Calculated properties

Q: What does GGA-PBEsol give for tetragonal TiRuIrAl (P4mm, #99) (under an applied pressure of 3 GPa) (remark: without LO-TO splitting)?
A: The highest Γ-point phonon frequency is 416 cm^-1.

Q: What does PBE+D3(BJ) give for WMoS4 (P-3m1) (-1% biaxial strain in the (0001) plane)?
A: The calculated E_g is 0.82 eV.
Experimentally, unstrained WMoS4 (alloy, P63/mmc) has a band gap of 1.4 eV (photoluminescence at ambient conditions).

Q: What does optB88-vdW give for trigonal FeCo₄Ni (P3m1, #156)?
A: The enthalpy of formation is 0.01 eV atom⁻¹.

Task: estimate the GGA-PBEsol result for hexagonal CrFeB₄ (P6̄m2, #187) (uniaxial [11̄00] strain of +1%).
Answer: average lateral strain -0.282 %

Task: estimate the r²SCAN result for hexagonal CdS (cadmium sulphide) (P6₃/mmc, #194).
Answer: volume per atom 20.7 Å^3/atom
Measurements on CdS (F-43m) find a volume of 24.81 Å³/atom (diffraction).

Q: What does HSE give for a nanosheet of SnCdSSe (biaxially strained in plane by +1.6%) (remark: doubtful)?
A: The ionization potential (IP) is 4.71 eV.

Task: estimate the revPBE result for rhombohedral Hf₃Ti₂N₅ (R3̄m, #166) (remark: doubtful: it includes the strain energy of another functional's geometry).
Answer: enthalpy of formation -1.54 eV atom⁻¹

Task: estimate the r²SCAN+D3(BJ)-ATM result for a nanosheet of ScSbTe₂Se (remark: doubtful).
Answer: ionization potential (IP) 5.94 eV

Q: What does PET-OMat-S (machine-learned potential) give for rutile TiO2 (P42/mnm) (remark: without LO-TO splitting)?
A: The highest Γ-point phonon frequency is 769 cm^-1.
In the lab, TiO2 (P42/mnm) shows a highest zone-centre phonon of 826 cm⁻¹ (rutile, Raman).

Q: What does GGA-PBEsol give for L12 Ni₃Pd?
A: The spin polarization around the Fermi energy is -78.98 %, the polycrystalline shear modulus in the Voigt-Reuss-Hill approximation is 92.73 GPa, the E_Hill is 243.2 GPa, the elastic stiffness constant C11 is 293.0 GPa, the elastic stiffness constant C12 is 176.1 GPa and the elastic stiffness constant C44 is 126.3 GPa.

Task: estimate the RPBE result for tetragonal KMgSb (P4/nmm, #129) (constrained to the KMgBi lattice).
Answer: calculated E_g 1.05 eV

Q: What does rVV10 give for cubic Zr₃Al (Pm3̄n, #223)?
A: The enthalpy of formation is -0.23 eV atom⁻¹.

Q: What does GGA-PBE give for calcite-type sodium nitrate?
A: The low-frequency dielectric constant is 5.7.
Experimentally, it has a static permittivity of 6.85 (powder, 292 K, radio-frequency dielectric measurement).

Q: What does LDA give for orthorhombic Mn₅FeSn₂ (Amm2, #38) (ε_biax = -2.4% in the (010) plane)?
A: The net spin moment is 1.38 μB/atom.

Q: What does GGA-PBEsol give for CaCu5-type YNi₅?
A: The N(E) within ~0.2 eV of E_F is 1.033 states/eV per atom, the spin polarization around the Fermi energy is -22.03 % and the largest atomic spin magnetic moment is 0.328 Bohr magnetons.

Q: What does GGA-PBEsol give for L12 Pt3Sn (Pm-3m) (at 4 GPa)?
A: The volume per atom is 15.9 Å^3/atom.
In the lab, Pt3Sn (Pm-3m) at ambient pressure shows a volume of 16.00 Å³/atom (diffraction).

Task: estimate the GGA-PBEsol result for cubic Co₃Pt (Pm3̄m, #221) (under an applied pressure of 15 GPa).
Answer: volume per atom 11.1 Å^3/atom

Task: estimate the GGA-PBE result for a nanosheet of CoPtBr₄.
Answer: net spin moment 0.54 μB/atom

Q: What does GGA-PBE give for cubic La (lanthanum) (Im3̄m, #229) (under an applied pressure of 1 GPa)?
A: The calculated E_g is 0.00 eV.
As measured, La (γ, Im-3m) at ambient pressure has a band gap of 0 eV (metallic, no gap).

Task: estimate the GGA-PBE result for monoclinic Si₅GeSb₈ (Cc, #9).
Answer: ⟨d⟩ from the Sb site to its 3 NNs 2.680 Å

Q: What does GGA-PBEsol give for a nanosheet of SnGeBi₄Se₄Te₄?
A: The mean nearest-neighbour (NN) spacing is 2.897 Å, the thickness between the outermost atoms is 10.84 Å, the lattice parameter a is 4.204 Å, the cell length b is 7.291 Å and the first-shell ⟨d⟩ at the Bi site is 2.980 Å.

Q: What does GGA-PBE give for orthorhombic Ni₂InSb (Pmma, #51) (uniaxial [001] strain of +2%)?
A: The volume per atom is 17.7 Å^3/atom.

Q: What does SevenNet-0 (machine-learned potential) give for Mo4MnFeB4 (P4/m)?
A: The elastic stiffness constant C44 is 106.6 GPa.

Q: What does PBE+D3(BJ) give for hexagonal AlB₅N₆ (P6̄m2, #187) (under an applied pressure of 0.5 GPa)?
A: The ΔV/V_0 is -1.584 %.

Q: What does rigid-ion Morse (force field) give for orthorhombic GeTiO₄ (Pmn2₁, #31)?
A: The volume per atom is 9.9 Å^3/atom.

Task: estimate the LDA result for a nanosheet of TiTaS₂Te₂ (biaxially strained in plane by +1%).
Answer: N(E) within ~0.2 eV of E_F 0.600 states/eV per atom, strain energy per atom 1.712 meV atom⁻¹ and avg. in-plane σ_2D (tension > 0) 0.868 N/m

Q: What does GGA-PBEsol give for Sr2BiTaO6 (Amm2) (at 1.5 GPa)?
A: The lattice parameter a is 8.106 Å, the cell length b is 6.169 Å, the density is 6.862 g/cc, the mean nearest-neighbour (NN) spacing is 2.076 Å, the minimum first-shell distance around Bi is 2.205 Å and the ΔV/V_0 is -3.365 %.

Q: What does GGA-PBEsol give for rhombohedral Zr₂CH (R3̄m, #166)?
A: The enthalpy of formation is -0.79 eV atom⁻¹.

Q: What does TPSS give for monoclinic LaAs₃O₈ (Cm, #8)?
A: The calculated min. direct gap is 2.697 eV.

Task: estimate the PET-MAD-S 1.6+D3(BJ) (machine-learned potential) result for trigonal CdMg₃S₃Se (P3m1, #156).
Answer: volume per atom 23.8 Å^3/atom

Q: What does SevenNet-l3i5 (machine-learned potential) give for cubic Ba₂TiNbO₆ (Fm3̄m, #225) (remark: without LO-TO splitting)?
A: The highest Γ-point phonon frequency is 620 cm^-1.

Q: What does revTPSS give for orthorhombic SnHg₂Zn₂S₅ (Imm2, #44)?
A: The volume per atom is 23.5 Å^3/atom.